Calculated properties

With r2SCAN, we obtain for Al2BaGa2 [I4/mmm, tetragonal] an average volume per atom of 22.4 Å3/atom. Calculations on LaRuGeSi [Cmcm] with PET-OMat, Reuss's bound at 300 K (on a structure that the potential relaxed and DFT didn't) yield a MLIP-predicted bulk modulus (Reuss average) at room temperature of 91 GPa. With r2SCAN, we obtain for LiCa2Si3 [Fmmm] a solar-weighted absorptance of a planar surface of 59 %, a plasmonic figure of merit −ε′/ε″ at 250 nm of 0.45, an optical reflectance for 250 nm light of 51 % and a daylight transmittance at a film thickness of 10 nm of 30 %. Calculations on O3RbTe [R3m, rhombohedral] with DD-r²SCANH with spin-orbit coupling yield a computed band gap of 0.80 eV. Calculations on Mn3O6Sb4Sm6 [Immm, orthorhombic] with r2SCAN yield an enthalpy of formation of -2.34 eV per atom. With r2SCAN, we obtain for HgO4PZn [P-1, triclinic] an average volume per atom of 16.2 Å3/atom. Calculations on KCu2S2 [I4/mmm] with r2SCAN yield a computed band gap of 0.00 eV. With r²SCAN+rVV10, we obtain for fergusonite yttrium niobate [C2/c, monoclinic] an average volume per atom of 12.2 Å3/atom. When it is measured, the volume is 12.22 Å³/atom (diffraction). Calculations on ScCo2Zn3 [P6/mmm] (no spin) with r2SCAN yield an enthalpy of formation of -0.07 eV per atom. Calculations on H3K3Pd [P4/mbm, tetragonal] with r²SCAN+rVV10 yield a net spin moment of 0.00 μB per atom. Calculations on CsLa3N2O2 [Cm, monoclinic] with r²SCAN+rVV10 yield an average volume per atom of 19.7 Å3/atom. With r²SCAN+U, we obtain for CuLi2O4U [I-4m2, tetragonal] a maximum local magnetic moment of 0.87 μB, a saturation magnetisation μ_0M_s of 0.00 T and an energy gain of the FM state over the most stable alternative spin configuration of -1.6 meV per magnetic atom. With G₀W₀@r²SCAN (with r²SCAN's spin-orbit coupling added), we obtain for NaP2S6Sb [P21, monoclinic] a computed smallest direct gap from G0W0 with spin-orbit coupling of 3.53 eV and a computed ΔEg (direct minus fundamental, SOC-corrected G0W0) of 0.12 eV. Calculations on Ba4Br2Sb5 [I4/mmm, tetragonal] with r²SCAN+rVV10 yield a density ρ of 5.69 g/cm3, a signed distance to the hull of all other phases (positive above) of 69 meV atom⁻¹, a cohesive energy Ec of 3.72 eV per atom and a density of states at the Fermi level of 0.46 per eV per atom. Calculations on MgPdSn [P63mc, hexagonal] with r2SCAN yield a spectral width of the hyperbolic region of 0.00 eV, a metric chroma (C*) of 6, a CIELAB L* of 80, a CIELAB red–green component of -2, a b* of 5 and a minimum plasma energy over polarizations of 6.40 eV. With r2SCAN, we obtain for Ag4Cd2In2Pd [Fmmm, orthorhombic] a spectral width of the hyperbolic region of 0.00 eV, a metric chroma (C*) of 5, a CIELAB L* of 86, a CIELAB red–green component of 4, a b* of 3 and a minimum plasma energy over polarizations of 6.77 eV. Calculations on Cl6Na2RbTb [R3, rhombohedral] with PBEsol yield an enthalpy of formation of -2.09 eV per atom. With r²SCAN+rVV10, we obtain for AgScSe2 [P63mc] a density ρ of 5.49 g/cm3 and a cohesive energy Ec of 4.44 eV per atom. In experiments on AgScSe2 (orthorhombic, AgErSe2 type, P212121), the density is 5.33 g/cm³ (X-ray density). With Boltzmann equation in PET-MAD, on a structure that the potential relaxed and DFT didn't, we obtain for Bi2GeO5 [Cmc21, orthorhombic] (temperature: 300) an off-diagonal share of the lattice thermal conductivity at room temperature in an MLIP-based BTE calculation of 23 %, a Γ_4ph/Γ_total of heat-carrying modes (300 K, BTE, ML potential) of 13 % and a κ-weighted median phonon MFP (MLIP, BTE, 300 K) of 8.2 nm. Calculations on Li6Cd5 [Ibam] with PBEsol yield an enthalpy of formation of -0.18 eV per atom. With r2SCAN, we obtain for Cu4Ru4Ti5 [I4/mmm, tetragonal] a net spin moment of 0.00 μB per atom. Calculations on Ga2Li [Imma, orthorhombic] with r2SCAN yield an average volume per atom of 17.1 Å3/atom. Calculations on Ti3Al [P63/mmc] with anisotropic Eliashberg theory in r²SCAN yield a Tc within anisotropic Migdal-Eliashberg theory at the r2SCAN level of 0.0 K. With HSE06, we obtain for AgLiTe [F-43m, cubic] an average volume per atom of 24.1 Å3/atom. Calculations on K2Si4O9 [P212121] with r2SCAN (remark: without LO-TO splitting) yield a maximum zone-center phonon frequency (no LO-TO splitting) of 1169 cm^-1. As measured, K2Si4O9 (P-1) has a highest zone-centre phonon of 1154 cm⁻¹ (powder, micro-Raman). Calculations on ThOSe [P4/nmm] with HSE06 yield a computed minimum direct energy gap of 1.54 eV, a density ρ of 9.54 g/cm3 and a signed distance to the hull of all other phases (positive above) of -110 meV atom⁻¹. As measured, it has a band gap of 1.65 eV (single crystal, single-crystal optical absorption) and a density of 9.49 g/cm³ (PbFCl type, X-ray density, X-ray diffraction). With r²SCAN+rVV10, we obtain for TlSbS2 [C2/c] a density ρ of 5.97 g/cm3, a signed distance to the hull of all other phases (positive above) of 21 meV atom⁻¹ and a cohesive energy Ec of 3.22 eV per atom. Experiment gives TlSbS2 (weissbergite, P-1) a density of 6.1 g/cm³ (X-ray). With HSE06, we obtain for B2F7Rb [P1, triclinic] a computed band gap of 10.37 eV. With r2SCAN, we obtain for HfN4Sr2Ti [P4mm, tetragonal] a computed minimum direct energy gap of 1.32 eV. Calculations on BaPb2S3 [P-3m1, trigonal] with r2SCAN yield an electronic dielectric permittivity εel (r2SCAN meta-GGA) of 8.26. With HSE06, we obtain for thallium formate (TlHCO2) [Cmcm, orthorhombic] a computed minimum direct energy gap of 4.36 eV. With r²SCAN, from the Fermi surface, we obtain for MnP2W [P-3m1, trigonal] an average plasma frequency ωp of 3.59 eV.